Calculated properties

Cr₂HfS₄ (C2/m, monoclinic) by DFT-r2SCAN => modulus of elasticity in shear 37.9 GPa, E-modulus 97.2 GPa, transverse contraction ratio 0.28, density 5.29 g/cm³, B 73.5 GPa, elastic anisotropy index Aᵁ 1.2
TbB4 (P4/mbm) by DFT-r2SCAN => modulus of elasticity in shear 154 GPa, E-modulus 362 GPa, transverse contraction ratio 0.18, density 6.60 g/cm³, B 186 GPa, elastic anisotropy index Aᵁ 0.34 [measured: density = 6.55 g/cm³ (ThB4 type, single crystal, calculated from unit cell, neutron diffraction), bulk modulus = 176.1 GPa (powder, 295 K, diamond-cell XRD to 10 GPa)]
Ca3RhAl3Si2 (P-62m) by DFT-r2SCAN => modulus of elasticity in shear 45.9 GPa, E-modulus 115 GPa, transverse contraction ratio 0.25, density 3.35 g/cm³, B 76.0 GPa, elastic anisotropy index Aᵁ 0.57
Li₃VF₆ (Pna2₁, orthorhombic) by r2SCAN+U => modulus of elasticity in shear 28.6 GPa, E-modulus 74.3 GPa, transverse contraction ratio 0.30, density 3.07 g/cm³, B 60.3 GPa, elastic anisotropy index Aᵁ 0.19
Y₆PtTe₅ (C2/m, monoclinic) by r2SCAN+rVV10 => modulus of elasticity in shear 35.3 GPa, E-modulus 86.6 GPa, transverse contraction ratio 0.23, density 6.52 g/cm³, B 53.1 GPa, elastic anisotropy index Aᵁ 0.57
pyrochlore Cd₂Re₂O₇ by DFT-r2SCAN => modulus of elasticity in shear 89.7 GPa, E-modulus 230 GPa, transverse contraction ratio 0.28, density 8.79 g/cm³, B 178 GPa, elastic anisotropy index Aᵁ 0.07 [measured: density = 8.82 g/cm³ (pyrochlore, single crystal, pycnometry)]
Sc₅MgCu₆ (Immm, orthorhombic) by DFT-r2SCAN => modulus of elasticity in shear 41.0 GPa, E-modulus 107 GPa, transverse contraction ratio 0.30, density 5.22 g/cm³, B 89.5 GPa, elastic anisotropy index Aᵁ 0.25
CsKMo3O10 (P-1) by DFT-r2SCAN => modulus of elasticity in shear 10.9 GPa, E-modulus 28.1 GPa, transverse contraction ratio 0.29, density 4.05 g/cm³, B 18.5 GPa, elastic anisotropy index Aᵁ 2.7
HfS2 (R-3m) by r2SCAN+rVV10 => modulus of elasticity in shear 21.2 GPa, E-modulus 53.6 GPa, transverse contraction ratio 0.26, density 5.87 g/cm³, B 27.8 GPa, elastic anisotropy index Aᵁ 13 [measured: HfS2 (P-3m1): bulk modulus = 31.9 GPa; HfS2 (hexagonal, P-3m1): density = 6.03 g/cm³ (theoretical density)]
C14 Laves phase CaCd₂ by DFT-r2SCAN => modulus of elasticity in shear 27.8 GPa, E-modulus 69.6 GPa, transverse contraction ratio 0.25, density 5.89 g/cm³, B 46.6 GPa, elastic anisotropy index Aᵁ 0.06
Ca₆MoO₈ (I4/mmm, tetragonal) by r2SCAN+U => modulus of elasticity in shear 72.2 GPa, E-modulus 178 GPa, transverse contraction ratio 0.23, density 3.63 g/cm³, B 111 GPa, elastic anisotropy index Aᵁ 0.05
ZrSeS₂ (P2₁/m, monoclinic) by r2SCAN+rVV10 => modulus of elasticity in shear 24.1 GPa, E-modulus 60.1 GPa, transverse contraction ratio 0.25, density 4.37 g/cm³, B 35.0 GPa, elastic anisotropy index Aᵁ 2.0
Ba₂SrAg₃Bi₄ (P-4m2, tetragonal) by r2SCAN+rVV10 => modulus of elasticity in shear 17.3 GPa, E-modulus 45.9 GPa, transverse contraction ratio 0.33, density 7.98 g/cm³, B 44.3 GPa, elastic anisotropy index Aᵁ 0.04
Ca₅Sn₃F (I4/mcm, tetragonal) by DFT-r2SCAN => modulus of elasticity in shear 27.5 GPa, E-modulus 67.6 GPa, transverse contraction ratio 0.23, density 3.83 g/cm³, B 41.6 GPa, elastic anisotropy index Aᵁ 0.22
TlNbO₄ (P2/c, monoclinic) by DFT-r2SCAN => modulus of elasticity in shear 48.7 GPa, E-modulus 132 GPa, transverse contraction ratio 0.35, density 7.80 g/cm³, B 147 GPa, elastic anisotropy index Aᵁ 0.36
La₃Cu₂Zn₉ (Immm, orthorhombic) by DFT-r2SCAN => modulus of elasticity in shear 29.4 GPa, E-modulus 78.0 GPa, transverse contraction ratio 0.33, density 7.17 g/cm³, B 74.1 GPa, elastic anisotropy index Aᵁ 0.48
Ir₅Pt₄ (I4/mmm, tetragonal) by DFT-r2SCAN => modulus of elasticity in shear 139 GPa, E-modulus 364 GPa, transverse contraction ratio 0.31, density 21.9 g/cm³, B 323 GPa, elastic anisotropy index Aᵁ 0.07
KAu5 (P6/mmm) by DFT-r2SCAN => modulus of elasticity in shear 29.7 GPa, E-modulus 80.5 GPa, transverse contraction ratio 0.35, density 13.3 g/cm³, B 85.9 GPa, elastic anisotropy index Aᵁ 0.36
MgZr6Te2 (P-62m) by DFT-r2SCAN => modulus of elasticity in shear 44.5 GPa, E-modulus 117 GPa, transverse contraction ratio 0.31, density 6.75 g/cm³, B 103 GPa, elastic anisotropy index Aᵁ 0.12
ZnAl₂Te₂Se₂ (P1, triclinic) by r2SCAN+rVV10 => modulus of elasticity in shear 24.6 GPa, E-modulus 61.7 GPa, transverse contraction ratio 0.25, density 4.67 g/cm³, B 41.1 GPa, elastic anisotropy index Aᵁ 1.1
SrZn2AlSn (I4mm) by DFT-r2SCAN => modulus of elasticity in shear 29.5 GPa, E-modulus 75.1 GPa, transverse contraction ratio 0.27, density 5.37 g/cm³, B 54.8 GPa, elastic anisotropy index Aᵁ 0.13
ScIrB4 (Pbam) by DFT-r2SCAN => modulus of elasticity in shear 142 GPa, E-modulus 359 GPa, transverse contraction ratio 0.26, density 8.12 g/cm³, B 248 GPa, elastic anisotropy index Aᵁ 0.47
Cr2AlB2 (Cmmm) by DFT-r2SCAN => modulus of elasticity in shear 182 GPa, E-modulus 422 GPa, transverse contraction ratio 0.16, density 5.40 g/cm³, B 206 GPa, elastic anisotropy index Aᵁ 0.13
Al(IO₃)₃ (P6₃, hexagonal) by DFT-r2SCAN => modulus of elasticity in shear 24.4 GPa, E-modulus 60.8 GPa, transverse contraction ratio 0.25, density 4.95 g/cm³, B 36.7 GPa, elastic anisotropy index Aᵁ 1.7